rhombohedral Ba2BiTaO6, +2% biaxial strain in the (10-10) plane, other dimensions held / DFT-r2SCAN / mean NN distance: 2.197 angstrom / shortest O nearest-neighbour distance: 2.008 angstrom / maximum first-shell O–neighbour separation r_max: 2.013 angstrom
Be4Se3O in P-43m, -2% uniaxial strain along [110] / N12 / E_strained − E_unstrained: 3.434 meV per atom / uniaxial stress (tension positive): -3.960 GPa
La2NiCuGe2 in P-6m2 / LAK / electronic DOS in a window of about ±0.2 eV centered on the Fermi energy: 0.604 states/eV per atom
CsRbKP in F-43m / DFT-r2SCAN / cell volume per atom: 35.5 Å³/atom
gamma-TeO2 in P212121, -2.4% uniaxial strain along [100] / DFT-PBEsol / frequency of the lowest Γ-point optical mode (negative values denote imaginary frequencies): 58.49 cm⁻¹ / average ε∞: 5.619 / directionally averaged long-wavelength refractive index: 2.370; vs lab value: unstrained TeO2 (P41212): refractive index = 2.27 (at 633 nm); unstrained TeO2 (alpha, tetragonal paratellurite, P41212): electronic permittivity = 5.38 (single crystal, along c, 300 K, FT-IR reflectance)
MnFe2Pd3 in P4/mmm / DFT-HSE06 (remark: not the ground state; doubtful: it relaxed to a cell whose proportions differ from the given one's by over 8%) / ΔHf: -0.45 eV atom⁻¹
Sc4HfZrCo6 in I4/mmm / DFT-PBEsol / electronic DOS in a window of about ±0.4 eV centered on the Fermi energy: 0.616 states/eV per atom / spin polarization around the Fermi energy: 14.58 % / VRH shear modulus G: 62.44 GPa / polycrystalline Young's modulus (Hill): 162.2 GPa / highest zone-center phonon frequency of the computed cell: 297.0 cm⁻¹ / largest on-site spin moment: 0.592 μB
SnC2N2Te2 in P-1 / r2SCAN+rVV10 (remark: without LO-TO splitting) / highest optical phonon frequency at Γ: 2138 cm⁻¹
Ba2Mg2Sb2O in P6_3/mmc / DFT-PBEsol (remark: without LO-TO splitting) / highest optical phonon frequency at Γ: 621 cm⁻¹
MnFe7N2 in I4/mmm / DFT-r2SCAN / electronic DOS in a window of about ±0.4 eV centered on the Fermi energy: 0.627 states/eV per atom / spin polarization around the Fermi energy: -69.22 % / highest zone-center phonon frequency of the computed cell: 728.9 cm⁻¹ / largest on-site spin moment: 3.103 μB
KLiBe2Sb2 in P-3m1 / mBEEF / ΔHf: -0.30 eV atom⁻¹
ScInS2 in R3m / DFT-PBEsol / frequency of the lowest Γ-point optical mode (negative values denote imaginary frequencies): 48.29 cm⁻¹